- NiAsSe (space group #198): derived from a Pourbaix diagram (r²SCAN, with tabulated energies of ions and oxides) worst-case Pourbaix instability ΔG_pbx normalised per nickel atom (pH = 0, E = −0.2 to 0.2 V) 0.83 eV